Calculated properties

With PET-MAD-S 1.6+D3(BJ) (machine-learned potential), we obtain for tetragonal strontium zirconate a volume per atom of 14 Å³ per atom. In experiments on SrZrO3 (Pnma), the volume is 13.79 Å³/atom (diffraction).